Calculated properties

r2SCAN meta-GGA run on 1:2 ordered perovskite Ta₂CoBa₃O₉ finished: magnetization M = 0.20 μB per atom [experiment: saturation moment per atom = 0.1033 μB (hexagonal (trigonal) triple perovskite, powder, 2.1 K, magnetisation isotherm)]
GGA-PBEsol run on Ti2ReMoS8 (P3m1), +6.75% shear strain between [11-20] and [1-100] (remark: doubtful) finished: D(E) averaged from about 0.4 eV below to about 0.4 eV above EF = 0.342 states/eV per atom
HSE06@PBE run on α-Si₃N₄, (0001)-plane biaxial strain: -2.4% finished: theoretical min. direct gap = 6.650 eV [experiment: unstrained Si3N4 (P31c): optical gap = 5.6 eV (powder, diffuse reflectance edge)]
GGA-PBEsol run on trigonal Mn₂YbSb₂ (#164) (remark: 4f moments left out) finished: largest single-site spin moment (m_max) = 3.652 μB [experiment: ordered moment = 3.6 μB (for Mn, give or take 0.1, by neutron diffraction)]
r2SCAN+rVV10 run on monoclinic GeSn₂S₃Se₃ (#8) (remark: doubtful) finished: hole effective mass mh* harmonically averaged over directions = 0.873 m_0
rSCAN run on monoclinic HfIn₄GeSi₂O₁₄ (#8) finished: electron effective mass m* = 0.36 m_0
GGA-PBEsol run on tetragonal ZnNiFeCr (#99) finished: a-axis lattice constant = 2.886 Å, unit-cell edge length c = 5.841 Å, density = 7.915 g/cm3, average nearest-neighbor distance = 2.476 Å
GGA-PBE run on ZnMnS2 (Cm) finished: magnetization M = 0.00 μB per atom
GGA-PBE run on monoclinic Hf₃GeO₈ (#8) finished: V/N = 13.8 Å³ per atom
MACE-MPA-0 (machine-learned potential) run on Mg2ZnO3 (P-3m1), +0.8% uniaxial strain along [1-100] finished: V/N = 9.9 Å³ per atom
GGA-PBE run on rhombohedral Co₇Rb₄Ge₂ (#166) finished: V/N = 24.8 Å³ per atom
GGA-PBE run on PTeAsSe₂, freestanding sheet, in-plane uniaxial ε = +6%, ⊥ shortest lattice translation, other dimensions kept constant finished: strain energy = 5.089 meV atom⁻¹, uniaxial stress as force per unit width (positive for tension) = 0.581 N/m
r2SCAN+D3(BJ) run on monoclinic Bi₂Sb₄SeTe₈ (#8), under biaxial strain of +4.5% in the (100) plane, other dimensions fixed finished: theoretical min. direct gap = 0.583 eV
GGA-PBEsol run on SrRuO3 (I4/mcm), -1.6% biaxial strain in the (001) plane finished: D(E) averaged from about 0.2 eV below to about 0.2 eV above EF = 0.541 states/eV per atom, spin polarization P close to the Fermi level = -15.25 %, largest single-site spin moment (m_max) = 0.832 μB, strain energy = 6.301 meV atom⁻¹, average in-plane stress (tensile positive) = -4.992 GPa [experiment: SrRuO3 (Pnma): ordered moment = 1.4 μB (for Ru, at a low temperature, by neutron diffraction, on a powder)]
revPBE run on cubic K₂SeBr₆ (remark: doubtful) finished: hole effective mass mh* harmonically averaged over directions = 1.473 m_0
GGA-PBE run on orthorhombic W₃TaO₈ (#65) finished: density = 10.31 g/cm3, average nearest-neighbor distance = 2.007 Å, a-axis lattice constant = 7.050 Å, b = 7.074 Å, unit-cell edge length c = 5.558 Å, average W-site bond length (6 nearest neighbors) = 2.048 Å
r2SCAN meta-GGA run on ScB2N3 (R32) (remark: doubtful: it includes the strain energy of another functional's geometry) finished: ΔEf = -0.96 eV/atom
GGA-PBEsol run on tetragonal CoBa₂Si₂O₇, collinear AFM, moments changing sign from one (100) plane to the next finished: magnetization M = 0.00 μB per atom
GGA-PBE run on trigonal ZrCdCSe (#156), -2% strain applied along the [0001] axis finished: V/N = 22.8 Å³ per atom
RPBE run on rhombohedral Al₂Sc₂YN₅ (#166) finished: electron effective mass m* = 0.31 m_0
MACE-MPA-0 (machine-learned potential) run on NiRu2Zn (P4/mmm) finished: elastic tensor component C44 = 103.5 GPa, Poisson's ratio (Voigt–Reuss–Hill average) = 0.367, longitudinal acoustic velocity (polycrystalline average) = 4.978 km/s, polycrystalline transverse sound velocity = 2.282 km/s, Debye temperature derived from elastic moduli = 325.1 K
GGA-PBEsol run on BaPbTi2O6 (Imm2) finished: density = 7.060 g/cm3, average nearest-neighbor distance = 2.026 Å, a-axis lattice constant = 5.638 Å, b = 7.855 Å, unit-cell edge length c = 5.696 Å, average Pb-site bond length (12 nearest neighbors) = 2.828 Å
GGA-PBEsol run on orthorhombic SnHfO₄ (#65) finished: maximum distance from Hf to its first-shell neighbors = 2.092 Å
PBE+U run on monoclinic FeVMg₂O₅ (#5) finished: magnetization M = 0.22 μB per atom